Computed values

PBEsol+DMFT predicts that SbCrO₃ [R3c, No. 161] has a theoretical band gap of 2.42 eV.
HSE gives LiAg [Fd3̄m, No. 227] a theoretical band gap of 0.00 eV.
MS-PBEl predicts that Lu₂AlSn₃O₆ [C2/m, No. 12] has a theoretical band gap of 0.00 eV.
When LaCuO2 (R-3m) is measured, the volume is 18.10 Å³/atom (diffraction). SevenNet-0+D3(BJ) (machine-learned potential) gives 3R-LaCuO₂ a volume of 17.9 Å³/atom.
GGA-PBEsol gives CsBiSTe [R3m, No. 160] an elastic constant C33 of 57.65 GPa, an elastic constant C44 of 20.36 GPa, a Poisson's ratio (Hill average) of 0.275, a longitudinal speed of sound in a polycrystal of 3.030 km/s, a transverse speed of sound in a polycrystal of 1.690 km/s and an elastic Debye temperature of 172.3 K.
r²SCAN+SOC predicts that TiPtHg [P4/nmm, No. 129] (+2.4% [100]/[001] shear strain) has a theoretical band gap of 0.00 eV.
OFR2 predicts that MgTiRuIr [F4̄3m, No. 216] has a volume of 14.4 Å³/atom.
r²SCAN gives Sr₄BeCdP₂As₂ [Pm, No. 6] a mean electron mass of 0.77 m_e.
TM predicts that SnHf2SiO8 [Cmmm] (remark: doubtful: it includes the strain energy of another functional's geometry) has an energy of formation of -2.88 eV/atom.
r²SCAN gives AgMgSn [I4mm] (remark: doubtful) a density of states within about 0.2 eV of the Fermi level of 0.320 states/eV per atom and a mean Fermi velocity of 11.28 10⁵ m/s.
MS-PBEl predicts that Bi2InTe3SeCl [Cm] (remark: doubtful: it includes the strain energy of another functional's geometry) has an energy of mixing from Bi2InSe4Cl and Bi2InTe4Cl in the C2/m structure of 2.667 meV/atom.
LDA predicts that Nb₄CuAg [P4mm, No. 99] has a theoretical band gap of 0.00 eV.
WC gives α-BaHfP₂O₈ a theoretical band gap of 4.94 eV.
WC predicts that InGaPSb [R3m, No. 160] (+1.2% uniaxial strain parallel to [0001]) has a density of states within about 0.2 eV of the Fermi level of 0.082 states/eV per atom, an energy relative to the unstrained cell of 1.179 meV/atom and a uniaxial stress, positive in tension of 1.117 GPa.
GGA-PBEsol predicts that Ti₃Ir₂NiGa₂Al [Amm2, No. 38] has a bulk modulus of 188 GPa.
GGA-PBEsol gives Rb₃TeF [Pm3̄m, No. 221] ((001) plane strained biaxially by +2%) an energy relative to the unstrained cell of 3.143 meV/atom and a mean in-plane stress, positive in tension of 0.831 GPa.
When SiS2 (I-42d) at ambient pressure is measured, the volume is 21.34 Å³/atom (diffraction). r²SCAN-L predicts that silicon disulfide [P3₂21, No. 154] (at a pressure of 3 GPa) has a volume of 19.9 Å³/atom.
HSE gives Li₂CdSiSe₃Te [Cm, No. 8] a theoretical band gap of 2.33 eV.
optB88-vdW predicts that HfZrSe₂Te₂ [P6̄m2, No. 187] has a volume of 28.3 Å³/atom.
MACE-MPA-0 (machine-learned potential) predicts that Ti₆Ga₂O [Fm3̄m, No. 225] has a longitudinal speed of sound in a polycrystal of 6.294 km/s, a transverse speed of sound in a polycrystal of 2.925 km/s and an elastic Debye temperature of 396.8 K.
DD-PBE0 predicts that Y₂In₂AlN₅ [R3̄m, No. 166] has a theoretical smallest direct gap of 2.512 eV.
HSE predicts that BaSrAg₂Sb₂ [P3̄m1, No. 164] has a volume of 30.2 Å³/atom.
LDA predicts that KRbAgRhF₆ [F4̄3m, No. 216] has a theoretical band gap of 1.17 eV.
BLYP gives Y2AuAg [Amm2] a density of states within about 0.2 eV of the Fermi level of 0.793 states/eV per atom and a mean Fermi velocity of 3.420 10⁵ m/s.